Experiment gives ZrO2 (phase not stated) an electron affinity of 2.4 eV.
Task: estimate the HSE06 result for the t-ZrO$_{2}$ (101) surface (8.8 Å film).
Answer: electron affinity 2.46 eV

Q: What does PBE give for a Pb₃SSeTe(010) slab (Imm2, #44) (9.5 Å thick layer)?
A: The electron affinity is 3.76 eV.

Measurements on SiO2 (amorphous) find an electron affinity of 0.9 eV (298 K).
Task: estimate the PBE+D3 result for the alpha-quartz SiO$_{2}$ (0001) surface (7.4 Å film).
Answer: electron affinity 4.98 eV

Q: What does HSE06 give for the trigonal Ge$_{3}$Si (11$\bar{2}$0) surface (P3m1, trigonal) (6.0 Å film, hydrogen-capped)?
A: The electron affinity is 2.85 eV.

Task: estimate the PBEsol result for the Si (001) surface (8.2 Å film, hydrogen-capped).
Answer: electron affinity 3.75 eV

Q: What does PBEsol give for the trigonal GaAl$_{2}$As$_{3}$ (11$\bar{2}$0) surface (P3m1, trigonal) (4.0 Å film)?
A: The electron affinity is 3.79 eV.

Task: estimate the revPBE result for the trigonal GaAl$_{3}$N$_{3}$P (11$\bar{2}$0) surface (P3m1, trigonal) (5.0 Å film).
Answer: electron affinity 3.73 eV

Task: estimate the LDA result for the (110) surface of zinc-blende AlP (F-43m) (5.8 Å film).
Answer: electron affinity 5.32 eV

Q: What does PBEsol give for the (001) surface of HfTiO4 (P21) (15.2 Å film)?
A: The electron affinity is 1.69 eV.

In the lab, the (100) surface of Ga2O3 (C2/m) shows an electron affinity of 4 eV (single crystal, (100) face, photoemission spectroscopy).
Task: estimate the HSE06@PBE result for the monoclinic Ga$_{2}$O$_{3}$ (100) surface (17.9 Å film).
Answer: electron affinity 4.43 eV

In experiments on La2O3 (P-3m1), the electron affinity is 1.9 eV.
Task: estimate the revPBE result for the hexagonal La$_{2}$O$_{3}$ (0001) surface (12.4 Å film).
Answer: electron affinity 1.43 eV

Task: estimate the PBE result for the (11-20) surface of Cd2SSe (P3m1) (8.6 Å film).
Answer: electron affinity 4.29 eV

Q: What does HSE06@PBE give for a (10$\bar{1}$0) surface slab of AlAs (about 14 Å thick, with Sb for the outermost As)?
A: The electron affinity is 3.49 eV.

Experimentally, InSe (layered, R3m) has an electron affinity of 4.45 eV (few layers).
Q: What does rSCAN give for a 2D sheet of ε-InSe (3 layers)?
A: The electron affinity is 4.67 eV.

Task: estimate the r²SCAN result for a (110) surface slab of TiSnS$_{4}$ (about 8 Å thick (on the ordered crystal's own axes), with Te for the outermost S).
Answer: electron affinity 5.48 eV

Q: What does PBEsol+D3(BJ) give for the alpha-LiAlO$_{2}$ (11$\bar{2}$0) surface (8.5 Å film)?
A: The electron affinity is 2.37 eV.

When BN (cubic, F-43m) is measured, the electron affinity is -0.3 eV.
Q: What does PBE give for a 2D sheet of rhombohedral BN (3 layers) (remark: doubtful)?
A: The electron affinity is 1.37 eV.

Task: estimate the PBE result for the monoclinic InScO$_{3}$ (100) surface (C2/m, monoclinic) (5.8 Å film).
Answer: electron affinity 4.23 eV

Task: estimate the HSE06@PBE result for the monoclinic Ge$_{2}$Si$_{3}$ (001) surface (C2/m, monoclinic) (5.3 Å film, hydrogen-capped).
Answer: electron affinity 2.88 eV

Task: estimate the revPBE result for the monoclinic Na$_{2}$LiRh$_{3}$O$_{6}$ (010) surface (C2/m, monoclinic) (14.1 Å film).
Answer: electron affinity 3.18 eV

Task: estimate the optB88-vdW result for a 2D sheet of monoclinic AlNbAs$_{2}$Br$_{2}$ (Pm, monoclinic) (2 layers) (remark: doubtful).
Answer: electron affinity 5.34 eV

Task: estimate the HSEsol result for the rhombohedral Pb$_{2}$SeTe (11$\bar{2}$0) surface (R$\bar{3}$m, rhombohedral) (9.0 Å film).
Answer: electron affinity 3.73 eV

Task: estimate the HSE06@PBE result for the (11-20) surface of KInS2 (R-3m) (7.8 Å film).
Answer: electron affinity 2.53 eV

Task: estimate the WC result for a 2D sheet of CdI2-type PtO$_{2}$ (2 layers).
Answer: electron affinity 5.71 eV

Task: estimate the PBE result for As substituting for Se in a sheet of GaSe (1 in 18).
Answer: electron affinity 5.49 eV

Q: What does PBEsol give for the rhombohedral In$_{2}$NP (11$\bar{2}$0) surface (R3m, rhombohedral) (3.8 Å film)?
A: The electron affinity is 3.96 eV.

Experimentally, MoO3 (Pnma) has an electron affinity of 6.4 eV.
Task: estimate the LDA result for a 2D sheet of alpha-MoO$_{3}$ (2 layers).
Answer: electron affinity 7.14 eV

Task: estimate the r2SCAN+rVV10 result for a 2D sheet of Sb$_{2}$Te$_{3}$.
Answer: electron affinity 4.32 eV

Q: What does r2SCAN+rVV10 give for the monoclinic PbSnTe$_{2}$ (010) surface (C2/m, monoclinic) (11.5 Å film)?
A: The electron affinity is 4.32 eV.

Q: What does HSE06+D3(BJ) give for the trigonal InGaSb$_{2}$ (11$\bar{2}$0) surface (P3m1, trigonal) (4.5 Å film)?
A: The electron affinity is 3.52 eV.

Q: What does r²SCAN give for the tetragonal KLaHf$_{2}$O$_{6}$ (100) surface (I$\bar{4}$2m, tetragonal) (8.5 Å film)?
A: The electron affinity is 1.98 eV.

Q: What does revPBE+D3(BJ) give for a 2D sheet of tetragonal PbSnO$_{2}$ (P4/nmm, tetragonal) (5 layers) (remark: doubtful)?
A: The electron affinity is 2.39 eV.